Ga2NP [P3m1], -1.5% biaxial strain in the (0001) plane / PBEsol / lattice constant a: 3.450 Å / lattice constant c: 5.882 Å / density: 5.051 g/cm³ / mean distance to the nearest neighbour: 2.053 Å / shortest distance from N to its first shell of neighbours: 1.953 Å / longest distance from N to its first shell of neighbours: 2.067 Å
orthorhombic TbCr2As2 [Pmmn] / PBE / volume: 18.7 Å³/atom
orthorhombic Ga2Sb3N4As [Imm2] / MACE-MPA-0 (machine-learned potential) / energy of formation: 0.16 eV/atom
hexagonal La2In [P63/mmc], +2% biaxial strain in the (0001) plane / MACE-MPA-0 (machine-learned potential) / energy relative to the unstrained cell: 6.565 meV/atom / mean in-plane stress, positive in tension: 1.565 GPa
trigonal Al8N5P3 [P3m1] / PBEsol / density of states within about 0.4 eV of the Fermi level: 0.058 states/eV per atom
cuprite cuprous oxide, +0.8% biaxial strain in the (001) plane / RPBE / lowest optical phonon at the zone centre (negative if imaginary): 51.04 cm⁻¹
CuPt-ordered InP0.5As0.5 / r2SCAN / volume: 27.1 Å³/atom
fcc copper / r2SCAN / volume: 11.6 Å³/atom; vs expt.: volume 11.81 Å³/atom (diffraction)
LiBO2 [I-42d] / MACE-MPA-0 (machine-learned potential) / volume: 7.4 Å³/atom; vs expt.: LiBO2 (P21/c): volume 9.26 Å³/atom (diffraction)
monoclinic ordered Sn0.25Ge0.125Si0.625 [Pm], +4.5% biaxial strain in the (100) plane, other dimensions held / r2SCAN / mean distance to the nearest neighbour: 2.491 Å / shortest distance from Si to its first shell of neighbours: 2.410 Å / longest distance from Si to its first shell of neighbours: 2.661 Å
CuAu-ordered AlGaAs2 [P-4m2], -1.5% biaxial strain in the (110) plane / PBEsol / volume: 22.4 Å³/atom
Mg3Zn4S3Se4 [Imm2], -3% biaxial strain in the (001) plane / PBEsol / mean electron mass: 0.16 m_e